How well do first-principles methods describe Cs2SnI6 (Fm-3m)?

Lattice constant a. Calculations give 11.56 Å with vdW-DF-cx, 12.72 Å with RPBE, 11.95 Å with HSE06, 12.2 Å with BEEF-vdW, 12.05 Å with PBE, 11.28 Å with LDA, 12.34 Å with B3LYP, 12.57 Å with BLYP, 11.66 Å with rVV10, 11.55 Å with PBEsol, 11.84 Å with r2SCAN, 11.64 Å with PBE+D3, 11.94 Å with PBE0 and 11.86 Å with LAK. Experiment gives 11.628 Å (cubic, powder, 298 K, XRD Rietveld refinement).

Mean speed of sound. Calculations give 1.37 km/s with r²SCAN+rVV10. Experiment gives 1.158 km/s.

Volume. Calculations give 52.22 Å³/atom with B3LYP, 46.12 Å³/atom with rSCAN, 38.53 Å³/atom with PBEsol+D3(BJ), 48.79 Å³/atom with vdW-DF2, 42.86 Å³/atom with vdW-DF-cx, 44.83 Å³/atom with r²SCAN+D4, 40.09 Å³/atom with LDA, 45.2 Å³/atom with optB88-vdW, 47.42 Å³/atom with HSE06, 42.87 Å³/atom with PBEsol, 43.35 Å³/atom with optB86b-vdW, 48.52 Å³/atom with PBE, 46.1 Å³/atom with r2SCAN and 48.21 Å³/atom with MACE-MPA-0 (machine-learned potential). Measurements give 43.67 Å³/atom (293 K, diffraction).